[GGA-PBE] trigonal ZrNbN2 (P-3m1), substitutional selenium impurity at the nitrogen site (next to 6 Nb), 1 in every 16 substituted: energy of substitution = 4.31 eV
[PET-OMat-S (machine-learned potential)] CoNiCu4 (R-3m), neutral Ni vacancy, 24-atom cell, from the pure elements: E_f = 0.08 eV
[GGA-PBE] orthorhombic KScBr4 (Cmmm), (010) facet, film 21.2 angstroms in thickness: calculated direct gap Eg,dir = 2.408 eV
[GGA-PBEsol] tetragonal SrTiO3: average high-frequency dielectric constant = 6.374, static refractive index n(0) averaged over directions = 2.525, birefringence Δn (ne − no) = 0.006; vs measured: SrTiO3 (cubic, Pm-3m): refractive index = 2.41 (mean index); SrTiO3 (perovskite, Pm-3m): electronic permittivity = 5.2; SrTiO3 (phase not stated): size of the birefringence = 0.0024 (single crystal, fully 18O-substituted, approximate low-temperature maximum, under 1.40 kV/cm along [110], rotating analyzer)
[DFT-LDA] AlPS4 (P-42c), Zn substituting for Al, 1 in 4 (remark: doubtful): net spin magnetisation per cell = 0.000 μB, largest single-site spin moment (m_max) = 0.000 μB
[GGA-PBE] β-ZrSi (Cmcm), (110) facet, film 14.0 angstroms in thickness (remark: doubtful: it includes the strain energy of another functional's geometry): γ_surf = 2.39 J/m^2
[GGA-PBE] orthorhombic ZrTiPt2Si2 (Pmn21), (100) facet, film 7.7 angstroms in thickness: average distance from each atom to its closest neighbor = 2.502 angstrom, slab thickness between the outermost nuclei = 6.181 angstrom, min. internuclear distance = 2.366 angstrom
[GGA-PBEsol] CoAl2, (001)-oriented film, approximately 8 Å thick, with Ru on the outermost Al sites: magnetic moment = 0.79 μ_B/atom
[r²SCAN] tetragonal RuCoPtNi (P4mm), (110) facet, film 5.6 angstroms in thickness: N(E) within ~0.2 eV of EF = 1.148 states/eV per atom, near-EF spin polarization = -32.31 %, largest single-site spin moment (m_max) = 2.096 μB
[GGA-PBE] stishovite (SiO2), (110) facet, film 12.0 angstroms in thickness: ionization potential (IP) = 7.96 eV; vs measured: SiO2 (amorphous): ionisation energy = 9.4 eV
[HSE] orthorhombic Sc2InGaN4 (Pmm2) (remark: doubtful: it includes the strain energy of another functional's geometry): mixing enthalpy with respect to Pmmn ScInN2 and Pmmn ScGaN2 = 33.98 meV per atom
[GGA-PBE] NaCl-type InP, (001) facet, film 13.8 angstroms in thickness: γ_surf = 0.37 J/m^2; vs measured: InP (F-43m): surface energy = 0.86 J/m² (single crystal, (110) face, indentation bend fracture)
[DFT-LDA] Al2O3 (R3m), (11-20) surface, 9.1 Å film (remark: doubtful: it includes the strain energy of another functional's geometry): γ_surf = 1.92 J/m^2; vs measured: Al2O3 (phase not stated): mean surface energy = 0.905 J/m² (face)
[GGA-PBE] GaP, (110) facet, film 3.9 angstroms in thickness: ionization potential (IP) = 5.65 eV; vs measured: ionisation energy = 6.01 eV ((110) face)
[GGA-PBE] orthorhombic HfTiSi2 (Pmc21): heat of formation = -0.77 eV/atom
[GGA-PBE] hexagonal Be10HfZr (P6/mmm), neutral beryllium vacancy (site 3 of 3), pure-element reservoirs, 36-atom supercell: E_f = 2.50 eV
[GGA-PBE] hexagonal TiTaAlC (P63mc): unit-cell parameter a = 3.071 angstrom, c = 13.88 angstrom
[PBE+D3(BJ)] orthorhombic ZnSiN2, (100) facet, film 5.3 angstroms in thickness (remark: doubtful: it includes the strain energy of another functional's geometry): γ_surf = 2.28 J/m^2
[HSE06@PBE] CaBe2As2 (P-3m1), (11-20) surface, 3.9 Å film: E_vac − E_CBM = 2.06 eV
[GFN1-xTB (tight binding)] Rh, neutral single vacancy, pure-element reservoirs, 27-atom supercell: E_f = 0.85 eV; vs measured: Rh (Fm-3m): vacancy formation energy = 1.71 eV
[GGA-PBE] In3GaAlN5 (R3m), Pb substituting for Ga, 1 in 4: unit-cell parameter a = 3.441 angstrom, c = 42.38 angstrom, average distance from the dopant site to its 4 nearest neighbors = 2.269 angstrom, relative change in volume per atom = 2.729 %
[rVV10] trigonal W2Mo2Se6TeS (P3m1) (remark: doubtful: it includes the strain energy of another functional's geometry): heat of formation = -0.46 eV/atom
[GGA-PBEsol] monoclinic GeSi5N8 (Pm), neutral nitrogen vacancy (site 8 of 8), cell size N_atoms = 28 (remark: doubtful): net spin magnetisation per cell = 0.499 μB, largest single-site spin moment (m_max) = 0.074 μB
[AM05] orthorhombic Ta3B4 (Immm), substitutional zirconium impurity at the tantalum site (12-fold site), 1 in every 15 substituted (remark: doubtful: it includes the strain energy of another functional's geometry): energy of substitution = -0.76 eV